Formula  Space group  System  Method  Remark  Cell volume per atom [Å³/atom]  lab value
trigonal CdCuGaO$_3$  P3m1, #156  external pressure of 8 GPa  DFT (r2SCAN)  -  10.6  -
cubic tellurium (Te)  Pm$\bar{3}$m, #221  (001) plane strained biaxially by -1.2%  DFT (PBEsol)  -  30.6  unstrained Te (P3121): volume 34.00 Å³/atom (diffraction)
HfZrO4  Pmmn  +2% biaxial strain in the (001) plane  DFT (PBEsol)  -  11.3  -
trigonal ordered Ga$_{0.5}$Al$_{0.5}$N  P3m1, #156  (0001) plane strained biaxially by +1%  DFT (r2SCAN)  -  11.2  -
trigonal N$_2$SrZn$_2$  P$\bar{3}$m1, #164  -  SevenNet-0 (machine-learned potential)  -  13.8  -
rhombohedral indium(III) fluoride (InF$_3$)  R$\bar{3}$c, #167  external pressure of 12 GPa  DFT (LDA)  -  11.5  InF3 (R-3c) at ambient pressure: volume 15.19 Å³/atom (diffraction)
wurtzite zinc telluride  P6$_3$mc, #186  -  DFT (PBE)  -  29.3  volume 27.59 Å³/atom (diffraction)
rhombohedral Cd$_2$FP  R$\bar{3}$m, #166  external pressure of 10 GPa  DFT (LDA)  -  14.4  -
orthorhombic N$_2$NbV  Pmma, #51  (010) plane strained biaxially by +1%  MACE-MPA-0 (machine-learned potential)  -  9.9  -
monoclinic copper gallium selenide (CuGaSe$_2$)  Cm, #8  -  PET-OMAD-S (machine-learned potential)  -  21.7  CuGaSe2 (I-42d): volume 21.76 Å³/atom (293 K, diffraction)
cubic AgNaO  F$\bar{4}$3m, #216  -  DFT (PBEsol)  -  14.5  AgNaO (I-4m2): volume 17.37 Å³/atom (diffraction)
hexagonal HfHg$_6$Mg  P$\bar{6}$m2, #187  -  DFT (PBE)  -  22.3  -
rhombohedral GaInO$_3$  R3c, #161  -  DFT (PBEsol)  -  11.2  GaInO3 (P63/mmc): volume 11.42 Å³/atom (diffraction)
orthorhombic Li$_4$MnO$_4$  Cmcm, #63  -  PBE+U  -  9.9  -
monoclinic dicopper tin trisulfide (Cu$_2$SnS$_3$)  Cc, #9  (001) plane strained biaxially by -1%  DFT (PBE)  -  20.4  unstrained Cu2SnS3 (Cc): volume 20.11 Å³/atom (diffraction)
CuPt-ordered InGaSb2  R3m  at 4 GPa  PET-OMAD-S+D3(BJ) (machine-learned potential)  -  28.4  -
orthorhombic Pb$_4$Pd  Ccce, #68  -  EAM (force field)  -  28.9  -
tetragonal Cu$_2$Mg  I4/mmm, #139  -  PET-OMat-S (machine-learned potential)  -  14.1  Cu2Mg (Fd-3m): volume 14.42 Å³/atom (diffraction)
Li2AgF4  Cmmm  -  SevenNet-0 (machine-learned potential)  -  12.9  -
monoclinic MoS$_6$Sn$_2$  C2/m, #12  -  rev-vdW-DF2  -  21.4  -
orthorhombic AlMn$_2$O$_4$  Imma, #74  (001) plane strained biaxially by +0.5%  CHGNet 0.3.0 (machine-learned potential)  -  11.0  -
orthorhombic Ca$_2$CrO$_5$Sb  Ima2, #46  -  PBE+U  -  13.8  -
tetragonal HfMoN$_2$  P4/mmm, #123  -  DFT (PBEsol)  -  10.6  -
CdO  Fm-3m  -  PBE+D3(BJ)  -  13.3  volume 12.94 Å³/atom (diffraction)
orthorhombic Al$_8$AsPSb$_6$  Amm2, #38  -  DFT (r2SCAN)  -  27.4  -
rhombohedral AlCr$_2$O$_6$V  R3, #146  (0001) plane strained biaxially by +1%  DFT (PBE)  not the ground state  9.8  -
tetragonal Hf$_4$O$_{16}$Si$_2$TiZr  P$\bar{4}$m2, #115  -  PET-OMat-S (machine-learned potential)  -  12.0  -
K4I3Cl  Pm-3m  -  DFT (PBE)  -  43.0  -
hexagonal Ir$_3$Mo  P6$_3$/mmc, #194  -  DFT (r2SCAN)  -  14.4  volume 14.29 Å³/atom (diffraction)
orthorhombic Ti$_2$W$_3$  Fmmm, #69  (010) plane strained biaxially by -2.25%  DFT (r2SCAN)  -  15.6  -
tetragonal InO$_4$SrV  I4mm, #107  external pressure of 5 GPa  MACE-MPA-0 (machine-learned potential)  -  13.1  -
rhombohedral GaLu$_2$Pt$_8$Sb  R3m, #160  -  DFT (PBEsol)  -  17.6  -